Q: What does r²SCAN+rVV10 give for PbAu2Ca6Cs2Sb3 (I4mm)?
A: The shear modulus G is 13 GPa and the Young's modulus of elasticity is 35 GPa.

Task: estimate the the study of doping limits (r²SCAN, against HSE06's band edges) result for Rb4SrO4 (Cccm).
Answer: n-type Fermi-level pinning position below the conduction band edge 1.64 eV

Task: estimate the r2SCAN meta-GGA result for Ti5ScN3 (001) (Imma).
Answer: vacuum work function 3.24 eV

Task: estimate the r2SCAN meta-GGA result for V6YS8 (P2/m).
Answer: energy gain of the FM state over the most stable alternative spin configuration -151 meV per magnetic atom

Task: estimate the an optimally tuned hybrid (PBE-based) result for Al2CdTe4 (Pmn21).
Answer: tuned short-range Hartree–Fock exchange fraction 33.0 % and Wannier function spread (tuning orbital) 3.41 Å²

Task: estimate the r2SCAN meta-GGA result for CrCa3N3 (001) (Cmcm).
Answer: surface formation energy 0.86 J m-2

Q: What does r2SCAN meta-GGA give for RuIrCu2 (P-3m1)?
A: The cell volume per atom is 13.0 Å³/atom.

Task: estimate the r2SCAN meta-GGA result for MoPt2-type Pt2V (010) (Immm).
Answer: surface formation energy 2.20 J m-2

Task: estimate the optB86b-vdW result for MoW2Te6 (Cmcm).
Answer: heat of formation -0.12 eV atom⁻¹

Q: What does r2SCAN meta-GGA give for Sc7O3N4 (R3m)?
A: The total magnetic moment per atom is 0.00 μ_B/atom.

Q: What does SCAN give for Li2CdZnGeO5 (P21)?
A: The D_calc is 4.87 g cm⁻³.

Q: What does r2SCAN meta-GGA give for quartz-type BPO4?
A: The cell volume per atom is 9.6 Å³/atom.
Measurements on it find a volume of 9.48 Å³/atom (diffraction).

Q: What does r²SCAN+U give for NiRh3SbO8 (R-3m)?
A: The shear modulus G is 58 GPa and the Young's modulus of elasticity is 147 GPa.

Task: estimate the r2SCAN meta-GGA result for Os6Hf2Lu (11-20) (R-3m).
Answer: vacuum work function 4.29 eV

Task: estimate the r2SCAN meta-GGA result for BeCu4 (P21/m) (NSP calculation).
Answer: D_calc 8.09 g cm⁻³ and electronic density of states at the Fermi level N(E_F) 0.293 per eV per atom

Task: estimate the r2SCAN meta-GGA result for TiHfN2 (10-14) (R-3m).
Answer: vacuum work function 2.35 eV

Task: estimate the GW (G₀W₀@r²SCAN) result for Be4Te3Se (I-42m) (start: r²SCAN).
Answer: calculated electronic band gap 3.37 eV

Task: estimate the r2SCAN meta-GGA result for BaSrO4 (C2/m).
Answer: total magnetic moment per atom 0.00 μ_B/atom

Task: estimate the r2SCAN meta-GGA result for Ta29AsN50 (010) (Cm).
Answer: surface formation energy 1.43 J m-2

Task: estimate the r2SCAN meta-GGA result for ZnAuLaBaSi2 (P3m1).
Answer: cell volume per atom 25.0 Å³/atom

Q: What does r²SCAN+rVV10 give for TaLiB3 (0001) (R-3m)?
A: The surface formation energy is 0.46 J m-2.

Q: What does r²SCAN+rVV10 give for Zr2Si (I4/mcm)?
A: The cell volume per atom is 19.3 Å³/atom.
Experiment gives Zr2Si (I4/mcm) a volume of 19.39 Å³/atom (diffraction).

Task: estimate the r²SCAN+rVV10 result for CaC2-type BaO2.
Answer: cell volume per atom 16.3 Å³/atom
In the lab, it shows a volume of 16.52 Å³/atom (diffraction).

Q: What does HSEsol give for normal spinel SnMg2O4?
A: The calculated minimum direct band gap is 3.86 eV, the bandgap calculated with spin–orbit coupling (SOC) is 3.85 eV, the D_calc is 4.99 g cm⁻³ and the formation energy ΔE_cp relative to the most competing phases is 40 meV per atom.
As measured, SnMg2O4 (Fd-3m) has a density of 4.864 g/cm³ (spinel, X-ray density).

Task: estimate the r2SCAN meta-GGA result for CrCo6Be5 (Cmmm).
Answer: heat of formation -0.14 eV atom⁻¹

Q: What does r2SCAN meta-GGA give for the (100) surface of Li14Zn12N13 (P1)?
A: The surface formation energy is 1.21 J m-2.

Task: estimate the r2SCAN meta-GGA result for UTh2Gd2O10 (01-15) (R-3m).
Answer: ionization potential 6.10 eV

Task: estimate the r²SCAN+rVV10 result for WZnBa2O6 (R-3m).
Answer: D_calc 7.47 g cm⁻³, formation energy ΔE_cp relative to the most competing phases 35 meV per atom and E_coh per atom 5.88 eV atom⁻¹

Q: What does DFT (PBEsol) give for Al2Sc3 (P42/mnm)?
A: The D_calc is 3.04 g cm⁻³, the formation energy ΔE_cp relative to the most competing phases is 49 meV per atom and the electronic density of states at the Fermi level N(E_F) is 1.08 per eV per atom.

Q: What does r2SCAN meta-GGA give for Al2BeC2 (R3m)?
A: The calculated electronic band gap is 1.18 eV.

Task: estimate the r2SCAN meta-GGA result for Nb4Sc4F27 (P-1).
Answer: calculated electronic band gap 0.36 eV

Task: estimate the HSE06 hybrid DFT result for TcWK4Sb2F24 (Pmmm).
Answer: calculated electronic band gap 1.26 eV